Calculated properties

At the optB88-vdW level, monoclinic VTaTi2C4 (P2/m, #10) shows an average volume per atom of 10.2 Å3/atom.
According to MS-PBEl, tetragonal Sr4TeSe3 (P4/mmm, #123) has an average volume per atom of 33.7 Å3/atom.
At the AM05+U level, MgCdCu4O6 (Pmm2) shows an average volume per atom of 10.7 Å3/atom.
At the HSEsol level, monoclinic La3PSe2 (C2/m, #12) shows an average volume per atom of 27.2 Å3/atom.
According to GAM, tetragonal NiPt2YB (P4/mmm, #123) has an average volume per atom of 15.0 Å3/atom.
According to DFT-PBEsol, rhombohedral HgCaO2 (R-3m, #166) has an average volume per atom of 17.2 Å3/atom.
According to SevenNet-l3i5 (machine-learned potential), tetragonal Ni2CoIrSi2 (P4mm, #99) has an average volume per atom of 12.1 Å3/atom.
According to DFT-PBEsol, rhombohedral Al3InP2As2 (R3m, #160) (under biaxial strain of -1% in the (0001) plane) has an average volume per atom of 22.5 Å3/atom.
At the DFT-r2SCAN level, monoclinic Ga4N3Sb (Pm, #6) shows an average volume per atom of 16.0 Å3/atom.
According to AM05, trigonal InLiS2 (P3m1, #156) has an average volume per atom of 20.9 Å3/atom. As measured, InLiS2 (Pna21) has a volume of 22.43 Å³/atom (diffraction).
According to DFT-HSE06, trigonal PbAlO3 (P-31m, #162) has an average volume per atom of 14.7 Å3/atom.
According to r2SCAN+D3(BJ)-ATM, MgSnP2 (I-42d) (+3.6% uniaxial strain along [110]) has an average volume per atom of 25.0 Å3/atom.
According to PET-OMat-S (machine-learned potential), monoclinic SrSe2 (C2/c, #15) has an average volume per atom of 30.1 Å3/atom.
At the MACE-MPA-0+D3(BJ) (machine-learned potential) level, monoclinic Al3ScGeO8 (Cm, #8) shows an average volume per atom of 10.8 Å3/atom.
According to PBEsol+D3(BJ), Cs2GaF5 (P4/mmm) has an average volume per atom of 20.5 Å3/atom.
According to PET-OMat-S (machine-learned potential), Zn2PN3 (Cmc21) (+1% uniaxial strain along [100]) has an average volume per atom of 10.8 Å3/atom.
According to DFT (LDA), cubic Hf3MgC (Pm-3m, #221) has an average volume per atom of 17.7 Å3/atom.
At the SCAN+rVV10 level, Ra2LaMoO6 (Fm-3m) (-1% biaxial strain in the (001) plane) shows an average volume per atom of 16.0 Å3/atom.
At the PET-MAD-S 1.6 (machine-learned potential) level, monoclinic RuMoV2N2 (C2, #5) shows an average volume per atom of 11.0 Å3/atom.
According to DFT-r2SCAN, tetragonal PtWZr6 (I4/mmm, #139) (-2.4% axial strain in the [110] direction) has an average volume per atom of 20.6 Å3/atom.
At the DFT-PBEsol level, tetragonal Ti5SiMo2Ru4 (I4/mmm, #139) shows an average volume per atom of 14.2 Å3/atom.
At the SevenNet-0 (machine-learned potential) level, chalcopyrite ZnGeP2 (I-42d) (+1% biaxial strain in the (110) plane) shows an average volume per atom of 20.7 Å3/atom. In the lab, unstrained ZnGeP2 (I-42d) shows a volume of 20.05 Å³/atom (diffraction).
According to sX-LDA, CsO4Br (I41/amd) has an average volume per atom of 18.2 Å3/atom. As measured, it has a volume of 20.42 Å³/atom (diffraction).
According to DFT-PBEsol, rhombohedral MgBa4Se5 (R-3m, #166) has an average volume per atom of 31.8 Å3/atom.